Calculated properties

formula, symmetry, case, expt., theory, remark, result
Ti3Si3N8, R-3m, -, -, PET-OMat-S+D3(BJ) (machine-learned potential), -, K0 249 GPa
cubic FeVSb, -, at the lattice parameters of NbFeSb, -, r2SCAN, -, magnetization M 0.00 μB/atom
orthorhombic V₂WHfO₈, Cmm2, -, -, PET-OMat-S (machine-learned potential), -, average volume per atom 11.7 A^3/atom
tetragonal TlTe, I4/mcm, (100)-plane biaxial strain: +1%, -, PBEsol, doubtful, D(E) averaged from about 0.4 eV below to about 0.4 eV above EF 0.284 states/eV per atom
trigonal InNiCo, P3m1, (0001)-plane biaxial strain: +1%, -, PBEsol, -, (0001) out-of-plane strain -0.613 %
hexagonal diamond Si, P6₃/mmc, (10-10)-plane biaxial strain: -0.5%, "unstrained Si (4-layer polytype, P63/mmc): band gap = 1.2 eV (optical transmission)", GW (G0W0 from LDA), -, calculated electronic band gap 0.94 eV
orthorhombic Nb₃TaAs₂P₂, Pmm2, (001)-plane biaxial strain: -3.6%, -, PET-MAD-S 1.6 (machine-learned potential), -, E_strained − E_unstrained 44.38 meV per atom; mean in-plane stress σ∥ (positive = tensile) -12.44 GPa
NiAgCu2, P2, -, -, PBEsol, -, average volume per atom 12.5 A^3/atom
monoclinic AlGaIn₂As₃P, Cm, -, -, PBEsol, -, directional harmonic mean hole mass ⟨1/mh*⟩⁻¹ 0.093 m_0
hexagonal Bi₂Fe₃Cr₃, P-6m2, -, -, PBE, -, enthalpy of formation 0.46 eV atom⁻¹
monoclinic NiCo₂RuSi₈, P2/m, (001)-plane biaxial strain: -1%, -, SCAN, -, D(E) averaged from about 0.4 eV below to about 0.4 eV above EF 0.313 states/eV per atom
hexagonal Mo₂K₃O₇I, P6₃/mmc, at the lattice parameters of K₃Mo₂O₇Br, -, AM05, doubtful, conduction-band effective mass 3.73 m_0